| crystal | space group | system | method | average volume per atom [A^3/atom] | lab value |
|---|---|---|---|---|---|
| trigonal B<sub>2</sub>Al<sub>4</sub>N<sub>5</sub>As | P3m1 | - | DFT-PBEsol | 10.5 | - |
| tetragonal RbKCdO<sub>2</sub> | I4mm | - | DFT-PBEsol | 22.6 | - |
| MgGa2S4 | P-42m | - | DFT-HSE06 | 22.2 | MgGa2S4 (C2/c): volume 20.81 Å³/atom (diffraction) |
| Nb2C | P-3m1 | - | DFT-PBEsol | 13.8 | - |
| cubic ZrCu<sub>2</sub>Ga | Fm-3m | -1.5% uniaxial strain along [111] | optB88-vdW | 15.0 | - |
| MgAgCl3 | R-3 | - | DFT (LDA) | 20.5 | - |
| hexagonal ScNiSn | P6<sub>3</sub>mc | - | SG4 | 17.7 | ScNiSn (Pnma): volume 18.03 Å³/atom (diffraction) |
| rhombohedral GeSi<sub>6</sub>C | R3m | - | SevenNet-0 (machine-learned potential) | 18.2 | - |